{"formula": "Cm2SBr4", "sg": "C2/c", "xc": "r2SCAN+rVV10", "formation energy per atom [eV per atom]": -2.1}
{"formula": "cubic antiperovskite Sr3SiO", "sg": "Pm-3m", "expt.": "Sr3SiO (Pnma): band gap 0.84 eV (powder, diffuse reflectance)", "xc": "HSE06 hybrid DFT", "computed min. direct gap [eV]": 0.25, "computed Eg^SOC [eV]": 0.23, "computed spin-orbit-corrected direct band-gap energy [eV]": 0.23}
{"formula": "FeAl2", "sg": "Cmcm", "xc": "r2SCAN meta-GGA", "reflectance at 450 nm [%]": 50, "reflectance at 550 nm [%]": 49, "reflectance at 633 nm [%]": 49, "reflectance at 650 nm [%]": 49}
{"formula": "Ba4Ga3Si", "sg": "Pmm2", "xc": "r2SCAN meta-GGA", "Si 3p PDOS per atom integrated over occupied states": 3.7, "barycentre of the filled part of the Si 3p band referenced to the Fermi energy [eV]": -1.60}
{"formula": "TiFeRhSn", "sg": "F-43m", "xc": "r2SCAN meta-GGA", "bare Drude plasma energy [eV]": 2.77, "lowest-energy plasmon [eV]": 15.89, "solar absorptance of an opaque sample [%]": 48, "daylight transmittance of a 10 nm film [%]": 21, "mean ε2 over 800–2500 nm (interband only, no Drude term)": 30}
{"formula": "Ca2Zn6Sn", "sg": "P-3m1", "xc": "r2SCAN meta-GGA", "ε1 at 633 nm": -19, "Im(ε) at 633 nm": 21}
{"formula": "Rb(HF)(H2PO4)", "sg": "Pna21", "xc": "r2SCAN meta-GGA", "Pugh's ratio B/G": 3.39, "P-wave velocity VP [km s⁻¹]": 3.68, "sound velocity vT (shear mode) [km s⁻¹]": 1.69, "average speed of sound [km s⁻¹]": 1.91, "TD [K]": 245, "κL,min [W/m·K]": 0.73}
{"formula": "PdC10N2H8Br2Cl2", "sg": "P-1", "xc": "HSE06 hybrid DFT", "computed min. direct gap [eV]": 4.18, "computed Eg^SOC [eV]": 4.08}